Computed values

Zn4TeCl6 [F-43m, #216] by HSE06 -> calculated band gap Eg 4.6 eV
RbLiO [Cmce, #64] by r²SCAN -> calculated band gap Eg 3.1 eV
MgHg2ZnS4 [P-4m2, #115] by DD-r²SCANH with spin-orbit coupling -> calculated band gap Eg 2.1 eV
β-K2SO4-type caesium tetrachlorozincate by HSE06 -> calculated band gap Eg 6.1 eV
Ca3YSbTe3 [Pm-3m] by HSE06 -> calculated band gap Eg 0.0 eV
Cs2HgPdBr6 [I4/mmm, #139] by HSE06 -> calculated band gap Eg 1.7 eV
Li2AgCuTe2 [Pmc21] by HSE06 -> calculated band gap Eg 1.6 eV
InNbO3 [R-3, #148] by HSE06 -> calculated band gap Eg 1.3 eV
ZnInGeN3 [P21], start: r²SCAN by GW (G₀W₀@r²SCAN) -> calculated band gap Eg 2.0 eV
Ga2Te5(NH2)2 [P1, #1] by HSE06+D3 -> calculated band gap Eg 1.8 eV
Cs2BiReO6 [Cm] by HSE06 -> calculated band gap Eg 2.6 eV
francium hydride [Fm-3m, #225] by HSE06 -> calculated band gap Eg 2.8 eV
Sc3O3(OH)2F [Pmn21] by r²SCAN -> calculated band gap Eg 5.0 eV
BaCa3Ti4O12 [Pm] by HSE06 -> calculated band gap Eg 3.8 eV
Cu3PSe3S [Pmn2_1, #31] by HSE06 with spin-orbit coupling -> calculated band gap Eg 1.4 eV
Sr2NbN3 [Cmc2_1, #36] by PBE -> calculated band gap Eg 2.4 eV
PdIBr [I4_1, #80] by r²SCAN+rVV10 -> calculated band gap Eg 0.4 eV
HgZnCl4 [I-4, #82] by HSE06 -> calculated band gap Eg 3.9 eV
NaZnSb [P4/nmm] by r²SCAN+rVV10 -> calculated band gap Eg 0.0 eV
Dy2MgSi2 [P4/mbm, #127] by r²SCAN (remark: 4f levels left out) -> calculated band gap Eg 0.0 eV
HgZnAsO4 [P-1, #2] by r²SCAN+rVV10 -> calculated band gap Eg 2.9 eV
bromine(I) oxide [Pna2_1, #33] by HSE06 -> calculated band gap Eg 2.6 eV
Na2ZnS2 [Ibam] by HSE06 -> calculated band gap Eg 3.6 eV
Ba2ZrTiO6 [P4mm, #99] by HSE06 -> calculated band gap Eg 3.9 eV; vs expt.: Ba2ZrTiO6 (alloy, Pm-3m): band gap 3.3 eV (diffuse reflectance)